Compound, Symmetry, System, Method, Remark, Result, experiment
monoclinic RbCO₂Cl, C2/m, -, hybrid DFT (HSE06), -, theoretical band gap Eg 5.46 eV, -
orthorhombic Ta₃PrO₉, Cmmm, -, DFT (r2SCAN), -, D_calc 7.58 g cm⁻³; energy relative to the most stable decomposition products 14 meV/atom, -
chalcostibite CuSbS₂, -, -, DFT (r2SCAN), -, cell volume per atom 21.0 Å3/atom, volume = 20.70 Å³/atom (diffraction)
monoclinic CsSeO₃, Cc, -, r2SCAN+rVV10, -, cell volume per atom 21.4 Å3/atom, -
monoclinic FeLi₂O₃, C2/m, -, r2SCAN+U, -, cell volume per atom 8.3 Å3/atom, -
orthorhombic Os₂B₃, Cmcm, -, DFT (r2SCAN), -, D_calc 14.59 g cm⁻³; energy relative to the most stable decomposition products 682 meV/atom; E_coh per atom 6.55 eV atom⁻¹; electronic density of states at the Fermi level N(EF) 0.41 per eV per atom, "Os2B3 (hexagonal, P63/mmc): density = 14.48 g/cm³ (theoretical density)"
MgGeN2, Pmc21, -, r2SCAN+rVV10, -, magnetic moment per atom 0.00 Bohr magnetons per atom, -
orthorhombic RuLi₄Ge, Immm, -, DFT (r2SCAN), -, formation energy from the elements -0.14 eV atom⁻¹, -
orthorhombic Ta₂BiCsO₇, Pmc2₁, -, hybrid DFT (HSE06), -, magnetic moment per atom 0.00 Bohr magnetons per atom, -
orthorhombic InF, Cmcm, -, hybrid DFT (HSE06), -, theoretical direct band gap 1.20 eV, -
trigonal Rb₃C₂N₂Br, P3̄m1, -, DFT (r2SCAN), -, "highest zone-centre vibrational wavenumber excluding the longitudinal-optical (LO) shift 2142 1/cm; position of the strongest Raman peak between 120 and 400 cm⁻¹ 129 1/cm; Raman efficiency of the most intense line between 120 and 400 cm⁻¹ 5.4 10⁻⁹ per cm and steradian; total Raman dS/dΩ (non-LO modes, 120–400 cm⁻¹) 5.5 10⁻⁹ per cm and steradian; integrated intensity of the strongest Raman peak between 120 and 400 cm⁻¹ relative to the whole spectrum 3 %", -
orthorhombic TaLaO₄, -, start: r²SCAN, G₀W₀@r2SCAN, -, "min. Eg^dir (G0W0, r2SCAN start) 5.58 eV; smallest vertical gap minus band gap by single-shot GW on r2SCAN orbitals 0.22 eV", -
tetragonal RhMg₂, I4/mmm, -, DFT (r2SCAN), -, magnetic moment per atom 0.00 Bohr magnetons per atom, -
monoclinic HfBa₂PoO₆, C2/m, -, DFT (PBEsol), -, D_calc 8.12 g cm⁻³, -
YBiTe, P4/nmm, -, optB86b-vdW, -, formation energy from the elements -1.06 eV atom⁻¹, -
SrPt3Al2, P6/mmm, -, DFT (PBEsol), -, λep⟨(ħω)²⟩ 100 meV²; logarithmic average phonon frequency ω_log 12.1 meV, -
rocksalt CoO, -, -, hybrid DFT (HSE06), -, cell volume per atom 9.6 Å3/atom, volume = 9.68 Å³/atom (diffraction)
cubic SnNi₂Li, Fm3̄m, -, DFT (r2SCAN), -, "lowest principal value of ρe-ph at 300 K from the r2SCAN functional 9.92 μΩ-cm; resistivity anisotropy ρ_max/ρ_min (r2SCAN) 1; Ziman resistivity ρe-ph at T = 77 K (r²SCAN) 1.97 μΩ-cm; phonon-limited (1/ρ)(dρ/dT) at T = 300 K from r2SCAN 0.35 % per K; electron transport lifetime τtr at 300 K (Drude model, r2SCAN) 11.7 fs; plasma energy ħω_p (r2SCAN) 6.50 eV", -
hexagonal TaCuS₂, P6₃/mmc, -, DFT (r2SCAN), -, D_calc 7.23 g cm⁻³; E_coh per atom 5.30 eV atom⁻¹; electronic density of states at the Fermi level N(EF) 0.034 per eV per atom, -
rhombohedral TiNa₂O₃, R3̄, -, DFT (r2SCAN), -, magnetic moment per atom 0.00 Bohr magnetons per atom, -
cubic Be₂CuPd, Fm3̄m, element: Pd, "PET-MAD, harmonic (on a structure that the potential relaxed and DFT didn't)", -, "minimum optical mode frequency at Γ from a machine-learning force field (MLFF, imaginary modes negative) 177 1/cm; ω_max(Γ) (MLIP, no LO-TO splitting) 428 1/cm; phonon ω_min over cell-doubling q (ML potential, < 0 if imaginary) 107 1/cm; largest imaginary phonon frequency from a machine-learning potential (given as negative, 0 if none) 0 1/cm; maximum phonon frequency (machine-learning potential) 453 1/cm; ⟨ωph⟩ (ML potential) 275 1/cm", -
Na2MgTiS4, I-4, -, hybrid DFT (HSE06), -, theoretical band gap Eg 3.41 eV, -
orthorhombic In₃MgLi₂, Pmma, "wavelength: 200, thickness: 10", "r2SCAN, for the best-conducting or the mean polarisation", -, Epl of the lowest plasmon mode (best-conducting or average polarization) 11.52 eV, -
trigonal Bi₂Cd₂LiRb, P3̄m1, -, DFT (r2SCAN), -, cell volume per atom 31.5 Å3/atom, -
monoclinic PbCs₄Se₃, Cm, -, DFT (PBE), -, formation energy from the elements -0.92 eV atom⁻¹, -
cubic ZnAgF₃, Pm3̄m, -, DFT (r2SCAN), -, magnetic moment per atom 0.00 Bohr magnetons per atom, -
B20 SnRh, -, -, r2SCAN with spin-orbit coupling, -, Fermi-surface-averaged spin splitting in r²SCAN 22 meV, -
monoclinic Pb₂NaSbTe₄, Cm, -, r2SCAN+rVV10, without LO-TO splitting, top zone-centre optical mode 147 1/cm, -
3R-Lu₂CCl₂, -, -, r2SCAN+D4, -, electron effective mass m* 0.52 m0, -
Tl3SbS4, I-43m, -, r2SCAN+rVV10, -, magnetic moment per atom 0.00 Bohr magnetons per atom, -
orthorhombic TiNF, Pmmn, -, hybrid DFT (HSE06), -, theoretical band gap Eg 1.71 eV, -
CaCu5-type Cu₅Sr, -, -, DFT (r2SCAN), -, cell volume per atom 15.7 Å3/atom, volume = 16.21 Å³/atom (diffraction)